Q: What does DFT (PBEsol) give for TaVSe$_{5}$ [I4mm, tetragonal] (at 2 GPa)?
A: The volume is 35 Å³/atom.

Q: What does DFT (PBE) give for InAl$_{2}$P$_{3}$ [Pmm2, orthorhombic] (+3% uniaxial strain along [010], other dimensions held)?
A: The energy relative to the unstrained cell is 8.370 meV/atom and the uniaxial stress, positive in tension is 3.902 GPa.

Task: estimate the GW (G0W0 from PBE) result for ordered Sn$_{0.5}$Ge$_{0.5}$O$_{2}$ [I-4m2, tetragonal].
Answer: theoretical smallest direct gap 3.227 eV

Q: What does RPBE give for ordered Sn$_{0.5}$Ge$_{0.5}$ [F-43m, cubic]?
A: The shear modulus (Hill average) is 28.23 GPa, the Young's modulus (Hill average) is 69.11 GPa, the elastic constant C11 is 69.32 GPa, the elastic constant C12 is 27.95 GPa and the elastic constant C44 is 34.77 GPa.

Q: What does DFT (PBE) give for In$_{2}$GaAlN$_{4}$ [P3m1, trigonal]?
A: The theoretical band gap is 0.5 eV.

Task: estimate the DFT (PBE) result for Ni$_{3}$Cu$_{4}$ [C2/m, monoclinic] (+1% uniaxial strain along [010]).
Answer: largest spin moment on one atom 0.175 μB

Q: What does DFT-LDA give for ordered W$_{0.5}$Mo$_{0.5}$O$_{2}$ [Cm, monoclinic] (at 4.5 GPa)?
A: The volume is 10 Å³/atom.

Q: What does DFT-LDA give for V2AlC MAX phase [P63/mmc] (+2.4% uniaxial strain along [11-20], other dimensions held)?
A: The density of states within about 0.2 eV of the Fermi level is 0.554 states/eV per atom, the energy relative to the unstrained cell is 7.226 meV/atom and the uniaxial stress, positive in tension is 8.360 GPa.

Q: What does DFT (PBE) give for ordered W$_{0.5}$Mo$_{0.5}$Te$_{2}$ [P-6m2, hexagonal] (-2.25% biaxial strain in the (0001) plane)?
A: The hole mass (harmonic mean over directions) is 0.571 m_e.

Q: What does MACE-MPA-0 (machine-learned potential) give for LaY$_{2}$LuO$_{6}$ [Cm, monoclinic] (+0.75% biaxial strain in the (100) plane)?
A: The volume is 15 Å³/atom.

Task: estimate the PBE0 result for BaAg2SnSe4 [I222] (-3% uniaxial strain along [001]).
Answer: theoretical smallest direct gap 1.698 eV

Q: What does DFT (PBEsol) give for Ga$_{2}$Al$_{2}$GeO$_{8}$ [C2/m, monoclinic] (at 3 GPa)?
A: The electron effective mass is 0.34 m_e.

Task: estimate the DFT (PBE) result for CdMn$_{2}$ZnSe$_{4}$ [Pm, monoclinic] (+1.5% biaxial strain in the (100) plane).
Answer: theoretical smallest direct gap 0.809 eV

As measured, YIn3 (Pm-3m) has a volume of 24.33 Å³/atom (diffraction).
Q: What does r2SCAN meta-GGA give for AuCu3-type YIn3 [Pm-3m]?
A: The volume is 25 Å³/atom.

Task: estimate the DFT (PBEsol) result for Sr2PbTiO6 [P4mm] (+1% uniaxial strain along [100], other dimensions held).
Answer: hole mass (harmonic mean over directions) 1.458 m_e

Task: estimate the r2SCAN meta-GGA result for KBiZrTiO6 [Cm].
Answer: formation energy -2.7 eV/atom

Q: What does PET-MAD-S 1.6 (machine-learned potential) give for CdZnGa$_{4}$O$_{8}$ [F-43m, cubic] (at 20 GPa)?
A: The volume is 10 Å³/atom.

Experiment gives unstrained ScSb (Fm-3m) a volume of 25.14 Å³/atom (diffraction).
Q: What does SevenNet-0 (machine-learned potential) give for B1 ScSb (-2% uniaxial strain along [001])?
A: The volume is 26 Å³/atom.

Q: What does LAK give for a nanosheet of ordered Sc$_{2}$S$_{1.5}$Se$_{1.5}$?
A: The ionization potential is 7.0 eV.

Task: estimate the DFT (PBEsol) result for Ta3NbSe10 [Pm].
Answer: density of states within about 0.4 eV of the Fermi level 0.471 states/eV per atom

Task: estimate the PBE+U result for GdFe$_{4}$Ga$_{2}$ [Pnnm, orthorhombic].
Answer: largest spin moment on one atom 7.060 μB

Q: What does DFT (PBE) give for GaAl$_{2}$P$_{3}$ [P3m1, trigonal]?
A: The lattice constant a is 3.893 Å, the lattice constant c is 9.534 Å, the density is 2.874 g/cm³ and the mean distance to the nearest neighbour is 2.382 Å.

Task: estimate the PET-OMat-S+D3(BJ) (machine-learned potential) result for ordered Hf$_{0.5}$Zr$_{0.5}$O$_{2}$ [P-4m2, tetragonal] (+4.5% biaxial strain in the (001) plane, other dimensions held).
Answer: energy relative to the unstrained cell 75.93 meV/atom and mean in-plane stress, positive in tension 21.86 GPa

Q: What does PET-MAD-S 1.6 (machine-learned potential) give for ordered Zr$_{0.5}$Ti$_{0.5}$Si$_{2}$ [Amm2, orthorhombic] (+0.5% biaxial strain in the (001) plane)?
A: The energy relative to the unstrained cell is 0.712 meV/atom and the mean in-plane stress, positive in tension is 1.463 GPa.